DFT (LDA) run on Sc2Ge2S5 (space group P-3m1), sheet, 2 layers finished: E_vac − E_CBM = 5.1 eV
DFT-PBE run on BiS2 (space group C2/m), (001) surface, 13.2 Å film finished: E_vac − E_CBM = 3.9 eV
DFT (LDA) run on CdNaSb (010) surface (space group Pnma), slab thickness = 7.1 Å finished: E_vac − E_CBM = 4.0 eV
HSE06@PBE run on NaCl-type lithium iodide (001) surface, slab thickness = 8.9 Å finished: E_vac − E_CBM = 1.4 eV [measured: LiI (Fm-3m): electron affinity = 1.4 eV]
DFT-HSE06 run on ScAlN2 (space group P4/mmm), (110) surface, 6.5 Å film finished: E_vac − E_CBM = 2.0 eV
revPBE run on WMoTe4 (space group Cm), sheet, 1 layer finished: E_vac − E_CBM = 3.5 eV
DFT-r2SCAN run on ferruccite (NaBF4) (space group Cmcm), (001) surface, 6.9 Å film finished: E_vac − E_CBM = 0.9 eV
DFT-PBE run on CuPt-ordered Ga2PAs (space group R3m), (11-20) surface, 8.0 Å film finished: E_vac − E_CBM = 4.0 eV
DFT-r2SCAN run on hexagonal germania (0001) surface, slab thickness = 5.8 Å finished: E_vac − E_CBM = 6.1 eV
HSE06@PBE run on cesium hexabromoselenate (111) surface (space group Fm-3m), slab thickness = 6.2 Å finished: E_vac − E_CBM = 3.8 eV
DFT-PBE run on IrSbTe (space group Pca21), (100) surface, 12.8 Å film finished: E_vac − E_CBM = 4.6 eV
HSE06@PBE run on WAg4O4 (001) surface (space group I4/mmm), slab thickness = 7.3 Å finished: E_vac − E_CBM = 4.7 eV
DFT-PBEsol run on SnHfS4, nanosheet finished: E_vac − E_CBM = 6.3 eV
DFT-PBEsol run on Bi3SbSe2Te4 (010) surface (space group Cm), slab thickness = 4.3 Å finished: E_vac − E_CBM = 3.6 eV
vdW-DF run on Sc3InAlN5 (space group Imm2), (010) surface, 6.7 Å film finished: E_vac − E_CBM = 2.9 eV
DFT-PBE run on sodium bismuth sulfide (100) surface (space group Fdd2), slab thickness = 9.9 Å finished: E_vac − E_CBM = 3.8 eV
HSE06@PBE run on silicon (001) surface, film thickness: 4.1 Å, termination: H finished: E_vac − E_CBM = 3.2 eV
PBEsol+D3 run on Ga2NAs (space group R3m), (11-20) surface, 5.4 Å film finished: E_vac − E_CBM = 4.6 eV
DFT-r2SCAN run on Ga2TeSe, sheet (remark: doubtful) finished: E_vac − E_CBM = 4.0 eV
DFT-HSE06 run on BiLiCl4 (space group C2/m), nanosheet, 1L finished: E_vac − E_CBM = 4.3 eV
rev-vdW-DF2 run on β-indium monoselenide, nanosheet, 3L finished: E_vac − E_CBM = 5.0 eV [measured: InSe (layered, R3m): electron affinity = 4.45 eV (few layers)]
DFT-PBE run on In2SrP2 (11-20) surface (space group P63/mmc), slab thickness = 4.1 Å finished: E_vac − E_CBM = 3.0 eV
HSE06@PBE run on B3N2P (100) surface (space group Imm2), slab thickness = 5.5 Å finished: E_vac − E_CBM = 3.8 eV
optB88-vdW run on scheelite-type zirconium germanate (001) surface, slab thickness = 5.3 Å finished: E_vac − E_CBM = 4.1 eV